Calculated properties

Crystal  Symmetry  System  Functional  Remark  Result  observed
Mn4Se3Te  -  atomically thin sheet, -0.75% uniaxial strain along the shortest lattice vector  WC  -  density of states within about 0.2 eV of the Fermi level 0.459 states/eV per atom; spin polarisation near the Fermi level 43.36 %; largest spin moment on one atom 1.527 μB  -
RuCuAl  F-43m, No. 216  -  PET-OMat-S (machine-learned potential)  -  lowest optical phonon at the zone centre (negative if imaginary) 174.0 cm⁻¹  -
RbNaTa2O6  P4/mmm, No. 123  using the KNaTa2O6 cell parameters  SevenNet-l3i5+D3(BJ) (machine-learned potential)  -  elastic constant C44 71.13 GPa; Poisson's ratio (Hill average) 0.274; longitudinal speed of sound in a polycrystal 6.847 km/s; transverse speed of sound in a polycrystal 3.819 km/s; elastic Debye temperature 543.0 K  -
SICl  R-3, No. 148  -  RPBE+D3  doubtful  hole mass (harmonic mean over directions) 1.074 m_e  -
wurtzite SiGe  P63mc, No. 186  [1-100] axis strained by +2%, remaining dimensions unchanged  PW91  without LO-TO splitting  top optical phonon 392 cm⁻¹  Si0.5Ge0.5 (diamond-type random alloy, Fd-3m): highest zone-centre phonon = 490 cm⁻¹ (film, 300 K, Raman scattering)
Ge2SSe  P21/m, No. 11  under +1.5% shear between [100] and [010]  rev-vdW-DF2  doubtful  mean electron mass 0.25 electron masses  -
BrF3  Cmc21, No. 36  -0.5% biaxial strain parallel to (001)  HSE06@PBE  -  computed band gap 3.77 eV  -
Ba4ZrTiSn2O12  I4/mmm, No. 139  -1% biaxial strain parallel to (100)  r2SCANh  -  computed smallest direct gap 3.737 eV  -
ScInAl2O6  R3, No. 146  -4.5% strain applied along the [0001] axis  WC  -  computed smallest direct gap 2.920 eV  -
Cd2SSe  Cm, No. 8  Cm-type order, 56% pairs of dissimilar atoms  PBEsol  -  volume 26.3 Å³ per atom  -
Ba3Pb2O7  I4/mmm, No. 139  -  PBEsol  -  energy of formation -1.98 eV per atom  -
cubic spinel Ge3N4  -  -  PBE  -  volume 10.3 Å³ per atom  -